Computed values

Ag2HgSnSTe3 (Cm) was studied in r²SCAN (remark: doubtful: the gap is so narrow that the bands may be crossed or inverted), where its calculated band gap equals 0.1 eV.
C28H30O2S2 (P-1) (at 4 GPa) was studied in DD-RSH-CAM, where its calculated band gap equals 2.0 eV.
Within HSE, CoIn2 (Fddd) (at 10 GPa) is found to have a calculated band gap of 0.0 eV.
LiAu2 (Fd-3m) was studied in HSE, where its calculated band gap equals 0.0 eV.
Within HSE, InSbSe (Cm) is found to have a calculated band gap of 1.5 eV.
Within HSE06+D3, TiCl2 (Fmm2) (+1% biaxial strain in the (010) plane, other dimensions held) is found to have a calculated band gap of 1.3 eV.
Within evGW0@r2SCAN, CaIn2S4 (I422) is found to have a calculated band gap of 3.6 eV. When CaIn2S4 (Fd-3m) is measured, the optical gap is 2.03 eV (powder, direct, hydrothermal microspheres, UV-Vis DRS Tauc plot).
Within r2SCAN-L, NbMo7 (P4/mmm) (+2.4% shear strain between [100] and [001]) is found to have a calculated band gap of 0.0 eV.
Within HSE, BaPb2Te3 (P-3m1) (+0.5% biaxial strain in the (0001) plane) is found to have a calculated band gap of 1.8 eV.
Within HSE03, Mo2AuSe4 (Fd-3m) (on the lattice of Cr2AuSe4) is found to have a calculated band gap of 0.0 eV.
Within r²SCAN, Hf3PbC2 (P63/mmc) is found to have a calculated band gap of 0.0 eV.
N (P63/mmc) (+2% biaxial strain in the (0001) plane, other dimensions held) was studied in HSE06+D3, where its calculated band gap equals 9.3 eV. Measurements on N2 (Pa-3) find an optical gap of 8.5 eV (film, 6 K, VUV absorption).
Within HSE, Mg3La3Pt2Pd (P-62m) (+1% biaxial strain in the (0001) plane) is found to have a calculated band gap of 0.0 eV.
Cu3SbTe4 (I-42m) (+3% biaxial strain in the (001) plane) was studied in HSE, where its calculated band gap equals 0.0 eV.
Within r2SCAN+D3(BJ), WMoS2Se2 (P-6m2) is found to have a calculated band gap of 0.6 eV. Experimentally, WMoS2Se2 (alloy, P63/mmc) has an optical gap of 1.74 eV (nanostructure, UV-Vis absorbance).
Within DFT-LDA, Ca3IrO6 (Fm-3m) is found to have a calculated band gap of 0.0 eV.